Simulation summary

MACE-MPA-0 (machine-learned potential) predicts that ErNaO2 in #141 has an elastic constant C44 of 62.53 GPa, a Poisson's ratio (Hill average) of 0.241, a longitudinal speed of sound in a polycrystal of 5.162 km/s, a transverse speed of sound in a polycrystal of 3.015 km/s and an elastic Debye temperature of 416.9 K. DFT (r2SCAN) predicts that Rb2K2MgP2 in R-3m has an elastic constant C13 of 6.18 GPa, an elastic constant C33 of 36.79 GPa, an elastic constant C44 of 4.82 GPa, a Poisson's ratio (Hill average) of 0.301, a longitudinal speed of sound in a polycrystal of 3.497 km/s and a transverse speed of sound in a polycrystal of 1.867 km/s. DFT-PBEsol gives AgCuGa2Se4 in #39 a density of states within about 0.4 eV of the Fermi level of 0.059 states/eV per atom and an energy relative to the I-4 order of 34.99 meV/atom. DFT-PBEsol predicts that Mg2Ti2Ir2InAl in P-4m2 (+1% biaxial strain in the (001) plane, other dimensions held) (remark: doubtful) has an electron effective mass of 1.68 m_e. hybrid DFT (HSE06) predicts that Mg3TiZr2 in #123 has a density of states within about 0.2 eV of the Fermi level of 0.500 states/eV per atom. SevenNet-l3i5 (machine-learned potential) gives ScCu7O12 in Im-3 (+3% biaxial strain in the (110) plane) an energy relative to the unstrained cell of 12.31 meV/atom and a mean in-plane stress, positive in tension of 6.584 GPa. v2-sregTM predicts that anti-CdI2-type CTa2 (biaxially strained by -3% in the (10-10) plane) has a density of states within about 0.2 eV of the Fermi level of 0.230 states/eV per atom. HSE03 predicts that Ta8V in #139 has a calculated band gap of 0.00 eV. MACE-MPA-0 (machine-learned potential) gives CoIr2Si3Ti3 in #156 a lowest optical phonon at the zone centre (negative if imaginary) of 22.19 cm⁻¹. revTPSS predicts that Fe2RuV in #123 (remark: doubtful) has a magnetic moment of 0.66 μB/atom. r2SCAN+rVV10 gives Mg3Cd2S5 in R3m a volume of 20.5 Å³/atom. SevenNet-0 (machine-learned potential) gives Cu3TaTi3 in #160 an elastic constant C44 of 22.99 GPa, a Poisson's ratio (Hill average) of 0.450, a longitudinal speed of sound in a polycrystal of 4.219 km/s, a transverse speed of sound in a polycrystal of 1.270 km/s and an elastic Debye temperature of 173.0 K. DFT (r2SCAN) gives Pt3Cu5 in P4mm a calculated band gap of 0.00 eV. r2SCANh gives CuGeLiMgSTe3 in #1 a calculated band gap of 1.41 eV. PBEsol+DMFT predicts that CuFeO3 in #148 has a largest lasting moment of a d shell in the paramagnet of 1.983 μB and a largest instantaneous moment of a d shell of 2.314 μB. r2SCAN+D3(BJ) gives Ba3LiMg4 in #123 (remark: doubtful: it includes the strain energy of another functional's geometry) a formation energy of 0.01 eV/atom. rVV10 predicts that C6H13ClN2 in #36 (external pressure of 1 GPa) (remark: doubtful: two programs disagree under rVV10) has an electron effective mass of 1.17 m_e. optPBE-vdW predicts that Ag15Pt in #187 has a density of states within about 0.4 eV of the Fermi level of 0.298 states/eV per atom. DFT (r2SCAN) predicts that Al4CoNb2 in #8 (ferromagnetic (001) sheets with alternating magnetization) has a density of 5.434 g/cm³ and a mean distance to the nearest neighbour of 2.611 Å. HISS gives CoMo in #62 a density of states within about 0.2 eV of the Fermi level of 0.539 states/eV per atom. optB88-vdW predicts that CsSe4TaTl2 in #121 (remark: doubtful) has an electron effective mass of 1.21 m_e. MACE-MPA-0 (machine-learned potential) gives AsGaO3 in #160 (remark: without LO-TO splitting) a highest zone-center phonon of 713 cm-1. DFT (r2SCAN) predicts that CoTiO3 in Pnma has a formation energy of -2.44 eV/atom. Experimentally, CoTiO3 (R-3) has a formation enthalpy of -1208 kJ/mol (298 K, Kubaschewski's thermochemical tables). vdW-DF2 gives BaCu2F2S2Sr in #99 a calculated smallest direct gap of 1.301 eV. DFT-PBEsol predicts that Hf2Ni3Si4 in #164 has a formation energy of -0.47 eV/atom. optB88-vdW predicts that Bi2ClS4Y in #12 has a calculated smallest direct gap of 1.951 eV. DFT (LDA) gives Ti3NbCN3 in Amm2 a calculated band gap of 0.00 eV. DFT-PBEsol gives GaGeIn2Zn2 in #1 (biaxially strained by +1.6% in the (001) plane) a density of states within about 0.2 eV of the Fermi level of 0.340 states/eV per atom, an energy relative to the unstrained cell of 3.277 meV/atom and a mean in-plane stress, positive in tension of 1.596 GPa. PBEsol+SOC predicts that Al3Pt2 in #164 has a density of states within about 0.2 eV of the Fermi level of 0.178 states/eV per atom. AM05 gives Np in P4/nmm a density of states within about 0.2 eV of the Fermi level of 2.141 states/eV per atom. SCAN0 gives CuFeBr2I2 in P1 (+2% biaxial strain in the (010) plane, other dimensions held) a magnetic moment of 0.00 μB/atom. DFT-PBEsol predicts that Cu6TaTi2 in #191 has a volume of 13.0 Å³/atom.